Calculated properties

Task: estimate the HSE06 result for Sc2AuTl (P4/mmm).
Answer: theoretical band gap Eg 0.00 eV

Task: estimate the TPSS result for Ti4SnSb (P-6m2) (1 + 1 superlattice).
Answer: theoretical band gap Eg 0.00 eV

Task: estimate the r2SCAN result for CdS2Zn (R3m, #160).
Answer: theoretical band gap Eg 1.81 eV

Task: estimate the LDA result for CNb (P-6m2, #187).
Answer: theoretical band gap Eg 0.00 eV
Experimentally, CNb (Fm-3m) has a band gap of 0 eV (a metal, no gap).

Q: What does r²SCAN-L give for LaTaO4 (P2/c)?
A: The theoretical band gap Eg is 4.12 eV.

Task: estimate the HSE06 result for InAlNSb (P-4m2).
Answer: theoretical band gap Eg 0.00 eV

Q: What does AK13 give for AlGaN2 (P3m1) (1 + 1 superlattice)?
A: The theoretical band gap Eg is 3.86 eV.

Q: What does r²SCAN+D3(BJ) give for O2PbSn (Pmm2, #25) (superlattice with 3/3 periodicity)?
A: The theoretical band gap Eg is 0.32 eV.

Task: estimate the HISS result for Hf2IrPdSi2 (P21/c, #14) (superlattice with 2/2 periodicity).
Answer: theoretical band gap Eg 0.00 eV

Task: estimate the HSE06 result for Ag2AlGaO4 (R-3m, #166) (superlattice with 1/1 periodicity).
Answer: theoretical band gap Eg 2.40 eV

Task: estimate the HSE06 result for Ni2ZnHgGa2 (Pmmm) (1 + 1 superlattice).
Answer: theoretical band gap Eg 0.00 eV

Q: What does TM give for CaCe3S4 (Cmmm)?
A: The theoretical band gap Eg is 0.00 eV.